Compound & Space group & Case & Method & Computed energy gap [eV] & measured \\
\hline
SrZnAs & C2/m & - & DD-PBE0 & 0.7 & - \\
TlLi$_2$AsTe$_4$ & I$\bar{4}$2m & - & HSE06 & 0.6 & - \\
Zr$_2$HfS$_3$Se$_3$ & P3m1 & - & TASK & 1.4 & - \\
ordered Mg$_{0.25}$Zn$_{0.75}$GeAs$_2$ & P1 & - & HSE06 & 1.1 & - \\
ordered Cd$_{0.5}$Hg$_{0.5}$S & P$\bar{4}$m2 & pressurized to 8 GPa & r2SCAN-L & 0.6 & - \\
Sn$_3$Ti$_2$S$_4$Se$_6$ & P3m1 & with the lattice vectors of Hf$_2$Sn$_3$S$_4$Se$_6$ & PBEsol0 & 1.1 & - \\
TaGdBa$_2$O$_6$ & Fm$\bar{3}$m & with the lattice vectors of Ba$_2$ScTaO$_6$ & PBEsol & 2.6 & - \\
AuCs$_2$Br & R3m & with the lattice vectors of Cs$_2$AuI & HSE06 & 3.3 & - \\
ordered ZrPtSn$_{0.5}$Si$_{0.5}$ & R3m & - & HSEsol & 1.4 & - \\
Cd$_2$GeSe$_4$ & I$\bar{4}$2m & biaxial ε$_∥$ = +0.8%, (001) plane & CAM-B3LYP+SOC & 4.6 & - \\
cinnabar CdTe & P3121 & +2.4% biaxial strain in the (10-10) plane, other dimensions held & r2SCANh & 1.0 & unstrained CdTe (F-43m): band gap = 1.56 eV (bulk) \\
AlSiTe$_3$ & C2/m & biaxial ε$_∥$ = +0.5%, (001) plane & HSE06 & 1.7 & - \\
CuCNS & P6$_3$mc & under biaxial strain of +1% in the (10$\bar{1}$0) plane, other dimensions fixed & SCAN0 & 4.2 & unstrained CuCNS (P63mc): band gap = 3.6 eV \\
Ni$_2$Nb & P6/mmm & - & HSE06 & 0.0 & - \\
AgTi$_2$ & I4/mmm & -0.5% [001] uniaxial strain & HSE06 & 0.0 & - \\
S & C222$_1$ & - & HSE06+D3(BJ) & 2.7 & S (Fddd): band gap = 2.6 eV (300 K) \\